Computed values

| formula | space group | case | lab value | functional | remark | result |
|---|---|---|---|---|---|---|
| Cd3ZnS2Se2 | R3m | (11-20) in-plane biaxial strain of -3% | - | DFT-PBEsol | - | out-of-plane strain ε_⊥ for the (11-20) orientation 3.335 % |
| tin silicide SnSi5 | Imm2 | - | - | PET-OMAD-S (machine-learned potential) | without LO-TO splitting | ω_max(Γ) 488 cm⁻¹ |
| strontium vanadium tin sulfide Sr2VSnS6 | P-3m1 | pressure: 3 GPa | - | DFT-PBEsol | - | volume strain ε_V -6.208 % |
| Bi2O2Se | I4/mmm | (110) in-plane biaxial strain of -0.8% | unstrained Bi2O2Se (I4/mmm): volume = 18.49 Å³/atom (diffraction) | DFT-PBEsol | - | volume per atom 18.1 Å³/atom |
| AlTaN2O | C2/m | (001)-plane biaxial strain: +2.4%, cell clamped out of plane | - | DFT-PBEsol | - | harmonic mean of the directional hole effective masses 0.844 mₑ; ΔE vs. the undeformed cell 19.58 meV per atom; average of the two in-plane principal stresses (tension taken as positive) 10.90 GPa |
| Ba2Li2CS | P-6m2 | - | - | DFT-r2SCAN | - | calculated density 4.197 g/cm3; average nearest-neighbor distance 2.610 Å; length of lattice vector a 4.174 Å; cell parameter along the c axis 8.725 Å; mean Li-site bond distance (CN = 3) 2.410 Å |
| chromium niobium oxide CrNbO4 | I-4m2 | - | - | DFT-PBEsol | - | volume per atom 11.8 Å³/atom |
| cubic K2Sn2O3 | - | (111) in-plane biaxial strain of +0.8% | - | WC | - | harmonic mean of the directional hole effective masses 0.191 mₑ; ΔE vs. the undeformed cell 0.483 meV per atom; average of the two in-plane principal stresses (tension taken as positive) 0.464 GPa |
| Al3PAs2 | Imm2 | -2% uniaxial deformation along [010] | - | DFT (LDA) | - | volume per atom 21.3 Å³/atom |
| intermetallic MnPt3 | Pm-3m | cell parameters taken from MnCo3 | - | DFT (LDA) | doubtful | average v_F 4.201 10⁵ m/s |
| intermetallic NbTaMo2 | Fm-3m | - | - | DFT-PBEsol | - | ΔE_f -0.16 eV/atom |
| wurtzite MgO | - | +3.6% shear, axes [1-100] and [0001] | - | DFT-PBE | - | harmonic mean of the directional hole effective masses 1.027 mₑ; ΔE vs. the undeformed cell 2.885 meV per atom; tangential stress 2.110 GPa |